In experiments on MgZnO2 (alloy, P63mc), the band gap is 4.5 eV (film). Calculations on MgZnO2 in R-3m with GW (G0W0 from PBE) yield a computed electronic band gap of 4.19 eV.

Experimentally, unstrained ZrO2 (P21/c) has a band gap of 5.5 eV. Calculations on monoclinic ZrO2 (uniaxial strain ε = +1% along [001]) with LDA yield a computed electronic band gap of 3.56 eV.

With PBEsol, we obtain for RbKMnF4 in I4mm (remark: doubtful) a computed electronic band gap of 1.19 eV.

As measured, TaSe2 (2H, P63/mmc) has a band gap of 0 eV (a metal, no gap). With r2SCAN+rVV10, we obtain for TaSe2 in Pa-3 a computed electronic band gap of 0.00 eV.

Calculations on Cd2Zn6SeS5Te2 in Cmm2 (-1% biaxial strain parallel to (001)) with HSE06@PBE yield a computed electronic band gap of 1.58 eV.

Calculations on CoBN2 in P-6m2 with WC yield a computed electronic band gap of 0.00 eV.

Calculations on TiPt7Si5Ge3 in Pm with LDA yield a computed electronic band gap of 0.00 eV.

Calculations on InGaAlAs3 in Cm (uniaxial strain ε = +1% along [001]) with HSE06@PBE yield a computed electronic band gap of 1.24 eV.

With PBE, we obtain for HgZnOSe in P3m1 a computed electronic band gap of 0.00 eV.

Calculations on Sn3Ge3N8 in C2 (uniaxial strain ε = -0.5% along [100]) with HSE06@PBE yield a computed electronic band gap of 1.82 eV.

Calculations on La4N2O3 in P-6m2 (at 4.5 GPa) with revPBE (remark: doubtful: so small a gap may close between the k-points) yield a computed electronic band gap of 0.05 eV.

In experiments on unstrained WO3 (monoclinic), the band gap is 2.6 eV (approximate value). Calculations on WO3 in Pm-3m (uniaxial ε_[110] = -3%, ε⊥ = 0) with B3LYP yield a computed electronic band gap of 2.02 eV.